{"compound": "Cs2PdSe8", "space_group": "I4_1/acd", "method": "RPBE", "volume [Å^3/atom]": 41.7}
{"compound": "zinc-blende HgSe", "lab value": "volume = 28.15 Å³/atom (diffraction)", "method": "DFT (LDA)", "volume [Å^3/atom]": 27.9}
{"compound": "KAg2SbS4", "space_group": "I-42m", "lab value": "volume = 25.01 Å³/atom (diffraction)", "method": "revPBE+D3", "volume [Å^3/atom]": 23.9}
{"compound": "calomel (HgCl)", "lab value": "volume = 27.35 Å³/atom (diffraction)", "method": "MACE-MPA-0 (a learned potential that was trained on PBE), at its own relaxed structure and not DFT's", "volume [Å^3/atom]": 31.2}